Simulation summary

| compound | symmetry | case | measured | method | remark | result |
|---|---|---|---|---|---|---|
| Sn₂NiPd₄Ag | Amm2 | - | - | GGA-PBEsol | - | electronic density of states near the Fermi level (within about 0.2 eV) 0.457 states/eV per atom |
| CoBaO₂ | P4/nmm | - | - | PBEsol+SOC | not the ground state | electronic density of states near the Fermi level (within about 0.2 eV) 0.801 states/eV per atom; largest on-site spin moment 2.394 μ_B; maximum absolute local orbital moment 0.198 μ_B |
| NiPtCoSi₆ | P3m1 | - | - | r²SCAN | - | electronic density of states near the Fermi level (within about 0.2 eV) 0.155 states/eV per atom |
| In3Ga2N4As | I-4m2 | - | - | HSE | - | electronic density of states near the Fermi level (within about 0.2 eV) 0.071 states/eV per atom |
| FeNi | P4₂/mmc | Pmmm prior to relaxation | FeNi (alloy, Fm-3m): ordered moment = 2.6 μB (for Fe, neutron diffuse scattering) | MS-B86bl | - | electronic density of states near the Fermi level (within about 0.2 eV) 0.551 states/eV per atom; spin polarization near the Fermi level -47.93 %; largest on-site spin moment 2.873 μ_B |
| Mn4CoAl5 | P4/mmm | +1% biaxial strain in the (001) plane, other dimensions held | - | WC | - | electronic density of states near the Fermi level (within about 0.2 eV) 0.495 states/eV per atom; spin polarization near the Fermi level -31.79 %; largest on-site spin moment 2.443 μ_B |
| PtS | Fm-3m | - | - | LDA | - | electronic density of states near the Fermi level (within about 0.2 eV) 0.463 states/eV per atom; average vF 10.85 10⁵ m/s; E − E(P42/mmc) 388.2 meV atom⁻¹ |
| RhCu7 | P-6m2 | - | - | revTPSS | - | electronic density of states near the Fermi level (within about 0.2 eV) 0.402 states/eV per atom |
| Ni₂SrP₂ | I4/mmm | - | - | LDA | - | electronic density of states near the Fermi level (within about 0.2 eV) 0.633 states/eV per atom |
| Tl₂TaTi₃C₂ | P3m1 | external pressure of 3 GPa | - | GGA-PBEsol | - | electronic density of states near the Fermi level (within about 0.2 eV) 0.364 states/eV per atom |
| GaSc₂YC | P4/mmm | same cell size and shape as YSc₂AlC | - | LAK | - | electronic density of states near the Fermi level (within about 0.2 eV) 0.135 states/eV per atom |
| GaInRu₄Fe₂ | P4/mmm | - | - | GGA-PBEsol | - | electronic density of states near the Fermi level (within about 0.2 eV) 0.881 states/eV per atom; spin polarization near the Fermi level 56.85 %; largest on-site spin moment 2.893 μ_B; MAE per atom (> 0 for easy axis) 0.028 meV atom⁻¹; MAE per unit volume (positive for easy-axis anisotropy) 0.331 MJ/m³; orbital magnetic moment μL of the most magnetic species 0.081 μ_B |